DFT results

Within PET-MAD-S 1.6+D3(BJ) (machine-learned potential), Cd<sub>3</sub>ZnS<sub>4</sub> (space group R3m, rhombohedral) is found to have an atomic volume of 23.5 Å³ per atom.

Within r²SCAN, Nb<sub>2</sub>W<sub>5</sub> (space group R-3m, rhombohedral) is found to have an atomic volume of 16.4 Å³ per atom.

Within PBEsol, Cs<sub>4</sub>Li<sub>4</sub>PoTe<sub>3</sub> (space group I4mm, tetragonal) is found to have an atomic volume of 34.4 Å³ per atom.

monoclinic HfO2 (space group P21/c) was studied in r2SCAN+rVV10, where its atomic volume equals 11.4 Å³ per atom. Experiment gives it a volume of 11.53 Å³/atom (diffraction).

HgSn<sub>2</sub>ZnTe<sub>4</sub> (space group C2/m, monoclinic) was studied in HSE06, where its atomic volume equals 28.6 Å³ per atom.

Within PBEsol, Ti<sub>2</sub>Se (space group P6<sub>3</sub>/mmc, hexagonal) (-3.6% biaxial strain in the (0001) plane) is found to have an atomic volume of 16.1 Å³ per atom. In experiments on unstrained Ti2Se (Pnnm), the volume is 16.46 Å³/atom (diffraction).

Within r²SCAN, SrCaBeP2 (space group Cmc21) is found to have an atomic volume of 21.9 Å³ per atom.

Within MACE-MPA-0 (machine-learned potential), Zn5CdS4Te2 (space group Cm) is found to have an atomic volume of 23.9 Å³ per atom.

Within PBEsol, Nb<sub>2</sub>VMn<sub>3</sub> (space group P4/mmm, tetragonal) (+3% biaxial strain in the (110) plane) is found to have an atomic volume of 13.5 Å³ per atom.

BeAg2PbTe4 (space group #121) was studied in HSE06, where its atomic volume equals 31.0 Å³ per atom.

Within GFN1-xTB (tight binding), Ga<sub>2</sub>AlP<sub>2</sub>As (space group I-4m2, tetragonal) (-1.5% biaxial strain in the (001) plane) is found to have an atomic volume of 22.1 Å³ per atom.

Within PBEsol, InGa<sub>3</sub>P<sub>2</sub>Bi<sub>2</sub> (space group P-4m2, tetragonal) is found to have an atomic volume of 26.7 Å³ per atom.

InSiTe<sub>3</sub> (space group P-31m, trigonal) (-2.4% uniaxial strain along [1-100]) was studied in LDA, where its atomic volume equals 29.5 Å³ per atom.

Within r2SCAN+SOC, Mg<sub>5</sub>PdIn (space group P4/mmm, tetragonal) is found to have an atomic volume of 21.1 Å³ per atom.

AuCu<sub>2</sub>Zn (space group I-4m2, tetragonal) was studied in LAK, where its atomic volume equals 14.4 Å³ per atom.

Within r²SCAN, SnGe<sub>2</sub>SiO<sub>8</sub> (space group Immm, orthorhombic) is found to have an atomic volume of 9.6 Å³ per atom.